Computed values

PET-MAD-S 1.6 (machine-learned potential) predicts that Ag4SbAs in P4mm has a mean atomic volume of 19.7 Å^3/atom.
DFT (PBEsol) predicts that InAlO3 in R32 has a density ρ of 5.951 g/cc, an avg. NN distance r_NN of 1.973 Å, a unit-cell edge length a of 5.192 Å, a cell parameter along the c axis of 13.61 Å and a mean bond length between the Al site and its 6 nearest neighbours of 1.954 Å.
DFT-LDA gives moschelite (HgI) in I4/mmm (+0.75% uniaxial strain along [100]) a computed bandgap of 0.80 eV. In experiments on HgI (I4/mmm), the band gap is 2.37 eV (at 300 K, by optical absorption, on a single crystal).
PBEsol+D3(BJ) gives rock-salt strontium selenide in Fm-3m (P = 8 GPa) a computed bandgap of 1.61 eV. Experimentally, SrSe (NaCl type, Fm-3m) at ambient pressure has a band gap of 3.81 eV (single crystal, 2 K, indirect, X conduction band to Gamma valence band).
GW (G0W0 from PBE) predicts that stishovite (silica) (+3% uniaxial deformation along [100]) has a computed E_g (direct) of 7.771 eV. In the lab, unstrained SiO2 (P42/mnm) shows an optical gap of 8.75 eV (single crystal, 290 K, optical absorption threshold).
DFT (PBE) predicts that ScMnNi4In2 in R-3m (+1.5% biaxial strain in the (0001) plane) has a mean atomic volume of 15.0 Å^3/atom.
DFT-LDA gives CaCdZn6S8 in P-42m a hole eff. mass (directional harmonic avg.) of 0.460 m_e.
DFT (PBE) gives CdMnO2 in R-3m ((0001) in-plane biaxial strain of -1.2%) a magnetization M of 1.24 μ_B/atom.